Q: What does r2SCAN meta-GGA give for Pd₃Sr₂Sb₄ (space group P4̄m2, No. 115)?
A: The atomic volume is 25.7 Å³ per atom.

Q: What does HSE12s+SOC give for Au₅CaSi₂ (space group Immm, No. 71) (under uniaxial strain of -0.5% in the [010] direction)?
A: The calculated band gap is 0.00 eV.

Q: What does r2SCAN meta-GGA give for Al₄Ga₃LiCa₂ (space group P4̄m2, No. 115) (constrained to the Ca₂CuGa₃Al₄ lattice)?
A: The mean nearest-neighbour (NN) spacing is 2.661 Å and the mean Li-site bond distance (CN = 4) is 2.559 Å.

Q: What does HSE12 give for MgMnF6 (space group Fm-3m) (spins parallel)?
A: The calculated band gap is 5.58 eV.

Task: estimate the SG4 result for C₂H₅O₃Re (space group P2₁/c, No. 14).
Answer: calculated band gap 3.79 eV

Task: estimate the GGA-PBEsol result for Pd₁₂VTi₂ (space group I4/m, No. 87).
Answer: magnetization M 0.12 μB per atom

Q: What does EAM (force field) give for Fe2CoNi (space group P4/mmm) (-4.5% biaxial strain in the (110) plane) (remark: doubtful: it relaxed to a cell whose proportions differ from the given one's by over 8%)?
A: The atomic volume is 10.8 Å³ per atom.

Q: What does GGA-PBEsol give for SnRb₂H₅F (space group I4mm, No. 107) (under uniaxial strain of +0.75% in the [100] direction)?
A: The conduction-band effective mass is 0.51 m0.

Task: estimate the HSE06 hybrid DFT result for Y2PdZnO6 (space group R-3).
Answer: conduction-band effective mass 1.51 m0

Q: What does PBEsol+DMFT give for Co₄WAl₅ (space group P4/mmm, No. 123)?
A: The maximum dynamically screened moment of a d shell in the paramagnetic state is 0.231 Bohr magnetons, the maximum instantaneous local moment of a d shell is 1.319 Bohr magnetons and the quasiparticle mass enhancement factor m*/mb is 1.388.

Q: What does HSE06 hybrid DFT give for BaF₂ (barium fluoride) (space group P4/nmm, No. 129)?
A: The calculated minimum direct band gap is 8.479 eV.
Measurements on BaF2 (Fm-3m) find a smallest direct gap of 11.0 eV (far-UV reflectance).

Task: estimate the r2SCAN meta-GGA result for NiCo₃Mn₄ (space group P4/mmm, No. 123).
Answer: DOS within ~0.2 eV of EF 0.625 states/eV per atom, spin polarisation in the vicinity of the Fermi level 83.67 %, G_Hill 109.3 GPa, E_Hill 275.8 GPa, elastic tensor component C11 305.5 GPa and elastic tensor component C12 136.6 GPa